First-principles data

## GaAlN₂ in P3m1, magnesium-on-aluminum substitution, 1 in every 9 substituted
HSE06+D3(BJ) results
theoretical largest gap near E_F: 3.959 eV
theoretical gap between the highest occupied and lowest unoccupied levels: 0.000 eV

## PbSn₂SSe₂ (101̄0) surface in P3̄m1, 10.9 Å thick film
DFT (PBE) results
surface energy per unit area: 0.35 J/m2

## W₄SSe₇ in P3m1, iron-on-tungsten substitution (site 1 of 4), 1 in every 12 substituted
PBE+D3(BJ) results
unit cell dimension a: 3.258 Å
cell parameter along the c axis: 25.37 Å
average distance from the dopant site to its 6 nearest neighbors: 2.439 Å
ΔV/V (per-atom volumes): -0.562 %

## Hg₄CdSeTe₄ (112̄0) surface in R3m, 6.8 Å thick film
DFT (PBEsol) results
average nearest-neighbour interatomic distance: 2.724 Å
slab thickness d between the centres of the outermost atoms: 5.033 Å
min. internuclear distance: 2.601 Å

## HfTa₃C₄ in Pm3̄m, phosphorus-on-carbon substitution (next to 2 Hf and 4 Ta), 1 in every 16 substituted
DFT (PBE) results
remark: doubtful
ΔE_sub: 1.68 eV

## SrPbGeO4 in P212121, F substituting for O (site 1 of 4), 1 in 16
PBEsol+D3(BJ) results
remark: doubtful: it includes the strain energy of another functional's geometry
ΔE_sub: 0.56 eV

## Sb2S3 in R-3m, sheet, 3 layers
PBE+D3(BJ) results
average nearest-neighbour interatomic distance: 2.702 Å
out-of-plane distance between the outermost atoms: 24.74 Å
mean spacing of neighbouring layers: 9.122 Å

## Cu₂NiSn (0 0 1) surface in Cmcm, 8.6 Å thick film
DFT (PBEsol) results
work function φ: 4.68 eV

## InAl₃O₆ in R3, neutral lithium at an interstitial site, vs. pure elements, 40 atoms/cell
WC results
remark: doubtful: it includes the strain energy of another functional's geometry
energy of formation: 0.80 eV

## Fe₂Mn (0 0 1) surface in I4/mmm, 15.9 Å thick film
DFT (PBEsol) results
remark: doubtful
surface energy per unit area: 3.19 J/m2

## rutile titanium(IV) oxide in P4₂/mnm
DFT (PBEsol) results
atomic volume: 10.4 Å3/atom
measured: volume = 10.40 Å³/atom (diffraction)

## Al₂GaPAs₂ (1 0 0) surface in Imm2, 4.0 Å thick film
GLLB-SC results
theoretical electronic band gap: 3.22 eV